DFT results

Q: What does HSE06+BSE give for CdF2 (cadmium fluoride) (Pnma, orthorhombic)?
A: The 589 nm refractive index with excitonic contributions included is 1.723.
Measurements on CdF2 (C1 (fluorite), Fm-3m) find a refractive index of 1.56 (at 589 nm).

Q: What does DFT (r2SCAN) give for La2Au6Zn (P-3m1)?
A: The average volume per atom is 22 Å³/atom.

Task: estimate the rSCAN result for LiHfPtGa (F-43m, cubic).
Answer: onset energy of strong light absorption (abs. coeff. 10/μm) 2.246 eV, R(589 nm) 47.67 %, refractive index at 589 nm 5.461, imaginary part of the refractive index at 589 nm 0.038, refractive index at 193 nm 1.883 and imaginary part of the refractive index at 193 nm 2.912

Task: estimate the AM05 result for Rb3TcH6 (Fm-3m) (remark: without LO-TO splitting).
Answer: maximum zone-center phonon frequency (no LO-TO splitting) 1778 1/cm

Q: What does PET-OMAD-S (machine-learned potential) give for ScHf2NbC4 (P2/m, monoclinic)?
A: The lowest zone-center optical phonon frequency (negative if imaginary) is 134.9 1/cm.

Task: estimate the rVV10 result for C12H14N4O6Zn (P-1, triclinic) (at 0.5 GPa).
Answer: average volume per atom 9 Å³/atom
Experimentally, C12H14N4O6Zn (P-1) at ambient pressure has a volume of 10.34 Å³/atom (273 K, diffraction).

Q: What does DFT (r2SCAN) give for MnAl3 (P4_2/mnm, tetragonal) (+0.8% biaxial strain in the (001) plane)?
A: The magnetization M is 0.2 μ_B/atom.

Task: estimate the DFT (PBEsol) result for Cr2FeGaN (P4/mmm, tetragonal).
Answer: Poisson's ratio (Hill) 0.277, polycrystalline longitudinal sound velocity 7.407 km s⁻¹, vt (polycrystal) 4.116 km s⁻¹ and Debye temperature (elastic) 621.3 K

Task: estimate the hybrid DFT (HSE06) result for GaBPAs (R3m, rhombohedral) (+2.4% biaxial strain in the (0001) plane).
Answer: out-of-plane strain ε⊥ for the (0001) orientation -0.758 %

Task: estimate the WC result for B1 cesium chloride.
Answer: average volume per atom 41 Å³/atom
Experimentally, CsCl (Fm-3m) has a volume of 43.24 Å³/atom (diffraction).

Q: What does sX-LDA give for K2PdHg2Cl8 (C2/m) (+3% biaxial strain in the (100) plane, other dimensions held)?
A: The calculated energy gap is 3.4 eV.

Q: What does DFT (r2SCAN) give for La5Zn3 (P6_3/mcm, hexagonal) (remark: doubtful: it includes the strain energy of another functional's geometry)?
A: The ΔEf is -0.2 eV/atom.

Task: estimate the DFT (r2SCAN) result for MnNiSn (F-43m, cubic).
Answer: magnetization M 1.2 μ_B/atom

Q: What does DFT (PBEsol) give for FeCo2Ga4 (I4/mmm, tetragonal) (-1.2% biaxial strain in the (001) plane)?
A: The magnetization M is 0.0 μ_B/atom.

Task: estimate the DFT (PBEsol) result for TaCrW2C3 (R3m, rhombohedral) (at 3 GPa).
Answer: calculated energy gap 0.0 eV

Q: What does r2SCAN+D3(BJ) give for Mo3ReS6Te2 (Imm2, orthorhombic) (-1.5% biaxial strain in the (010) plane)?
A: The longest Re bond length in the first coordination shell is 2.402 Å and the out-of-plane strain ε⊥ for the (010) orientation is 0.899 %.

Task: estimate the HSE12 result for Sr2RuFeSe6 (C2/m, monoclinic) (remark: not the ground state).
Answer: calculated energy gap 0.0 eV

Q: What does rVV10 give for CH4N2Te (P21212)?
A: The average volume per atom is 14 Å³/atom.

Q: What does hybrid DFT (HSE06) give for Mn2Ga5 (P4/mbm, tetragonal) (-3% biaxial strain in the (001) plane)?
A: The calculated energy gap is 0.0 eV.

Q: What does DFT (PBEsol) give for PtAgF6 (C2/m, monoclinic)?
A: The average DOS within approximately ±0.4 eV of the Fermi level is 0.667 states/eV per atom and the energy relative to the R-3 phase is 15.46 meV per atom.

Task: estimate the PBEsol+DMFT result for Ir8Cu (I4/mmm, tetragonal).
Answer: maximum PM-phase persistent d-shell moment 0.015 μB, max. d-shell μ_inst 0.408 μB and quasiparticle mass enhancement 1/Z 1.001

Q: What does rev-vdW-DF2 give for AuPb4P2 (C2/m, monoclinic)?
A: The average volume per atom is 29 Å³/atom.

Q: What does r2SCAN+D3(BJ) give for La2CI2 (P-3m1)?
A: The B0 is 31 GPa.

Task: estimate the TPSS result for Ge4H11NO2Te (Pmn2_1, orthorhombic).
Answer: calculated energy gap 2.7 eV

Q: What does DFT (PBEsol) give for Mn3Fe3Pt2Ni2 (P4mm, tetragonal) (at 6 GPa)?
A: The volume change is -2.912 %.

Task: estimate the DFT (r2SCAN) result for Pd3Sn (Fm-3m, cubic).
Answer: average volume per atom 16 Å³/atom
In experiments on Pd3Sn (Pm-3m), the volume is 15.71 Å³/atom (diffraction).

Task: estimate the PET-OMat-S (machine-learned potential) result for Zr2IrNi3 (R-3m, rhombohedral).
Answer: lowest zone-center optical phonon frequency (negative if imaginary) 58.21 1/cm

Task: estimate the DFT (r2SCAN) result for PuSi2 (plutonium disilicide) (P6/mmm, hexagonal) (remark: not the ground state; doubtful: the cell isn't fully relaxed).
Answer: average DOS within approximately ±0.2 eV of the Fermi level 1.059 states/eV per atom, average Fermi velocity 2.698 10⁵ m/s, spin polarisation near the Fermi level 35.86 % and largest atomic spin magnetic moment 5.081 μB

Task: estimate the RS-DDH+SOC result for Al5GaN5As (P1, triclinic).
Answer: calculated energy gap 2.1 eV

Task: estimate the PET-OMat-S (machine-learned potential) result for MgHg3S3Te (P3m1, trigonal).
Answer: Voigt–Reuss–Hill shear modulus 14.80 GPa, polycrystalline Young's modulus (Hill) 39.92 GPa, single-crystal elastic constant C11 63.01 GPa, single-crystal elastic constant C12 35.32 GPa, single-crystal elastic constant C13 31.46 GPa and single-crystal elastic constant C33 73.28 GPa

Q: What does DFT (r2SCAN) give for CsRb2MnO4 (I-42m, tetragonal) (at 1.5 GPa)?
A: The average volume per atom is 21 Å³/atom.

Task: estimate the DFT (PBEsol) result for CsGeSbI6 (P-31c, trigonal).
Answer: hole eff. mass (directional harmonic avg.) 3.909 m_e and E − E(P312 ordering) 0.008 meV per atom